First-principles data

## BN [P-6m2], sheet, 2 layers
PBE0@PBE results
remark: doubtful
electron affinity (EA): 0.65 eV
measured: BN (cubic, F-43m): electron affinity = -0.3 eV

## ZrHf₂Se₆, ultrathin sheet
PW91 results
electron affinity (EA): 5.07 eV

## GaAlAs2 [Pmn21], (100) surface, 8.1 Å film
DFT (PBE) results
electron affinity (EA): 3.80 eV

## YAlO₃ [No. 156], (112̄0)-oriented surface, 9.9 Å film
DFT (PBEsol) results
electron affinity (EA): 2.60 eV

## Ta2AsP [Imm2], (010) surface, 3.4 Å film
DFT (PBEsol) results
electron affinity (EA): 4.82 eV

## brookite TiO₂ [No. 61], (010)-oriented surface, 9.2 Å film
DFT (PBEsol) results
electron affinity (EA): 5.33 eV
measured: TiO2 (rutile, P42/mnm): electron affinity = 4 eV (single crystal, derived from Au barrier height, assuming effective mass 9 m0, Au Schottky barrier)

## BiSbSe₃ [No. 160], ultrathin sheet, 2 layers
PBE+D3(BJ) results
remark: doubtful
electron affinity (EA): 4.97 eV

## BiTeI, sheet, under +0.75% of biaxial strain in its plane
RPBE results
remark: doubtful
electron affinity (EA): 4.03 eV

## NiMgF₄ [No. 65], (100)-oriented surface, 6.6 Å film
DFT (PBEsol) results
electron affinity (EA): 6.63 eV

## alpha-GeSe [No. 62], ultrathin sheet, 2 layers
DFT (LDA) results
electron affinity (EA): 3.82 eV
measured: GeSe (Pnma): electron affinity = 4.27 eV (ionisation energy less the band gap)

## InS [C2/m], sheet, 1 layer
DFT (LDA) results
electron affinity (EA): 4.07 eV

## high-temperature LaBO₃, (010)-oriented surface, 7.7 Å film
DFT (PBE) results
electron affinity (EA): 2.58 eV

## SnHf₂S₆ [No. 12], ultrathin sheet, 2 layers
DFT (PBEsol) results
electron affinity (EA): 5.61 eV

## GaAlIn₂P₄ [No. 8], (010)-oriented surface, 8.1 Å film
DFT (r2SCAN) results
electron affinity (EA): 3.98 eV

## HgCdTe₂ [No. 160], (112̄0)-oriented surface, 4.6 Å film
WC results
electron affinity (EA): 3.31 eV

## Cu₂O [No. 224], (111)-oriented surface, 9.8 Å film
DFT (PBE) results
electron affinity (EA): 4.26 eV
measured: Cu2O (cuprite, Pn-3m): electron affinity = 3.1 eV (300 K, approximate value)

## rhombohedral CsGeBr₃ [No. 160], (112̄0)-oriented surface, 16.0 Å film
PBE0@PBE results
electron affinity (EA): 2.90 eV

## PbBr₂ [No. 166], ultrathin sheet, 1 layer
DFT (LDA) results
electron affinity (EA): 4.61 eV

## BiSbSeTe₂ [No. 12], ultrathin sheet, 2 layers
PBE+D3(BJ) results
electron affinity (EA): 4.42 eV

## Lu₂Se₃ [No. 71], (010)-oriented surface, 8.3 Å film
PBE0@PBE results
electron affinity (EA): 3.20 eV

## ZrO2, (010) film, about 8 Å thick
HSE06@PBE results
electron affinity (EA): 1.35 eV

## alpha-CdSO₄, (100)-oriented surface, 13.0 Å film
DFT (PBEsol) results
electron affinity (EA): 4.68 eV

## MgSiO₃ [No. 12], (001)-oriented surface, 11.1 Å film
DFT (PBE) results
electron affinity (EA): 3.47 eV

## Bi2Sb2S3Te2Se [Cm], sheet, 2 layers
SCAN results
remark: doubtful
electron affinity (EA): 4.46 eV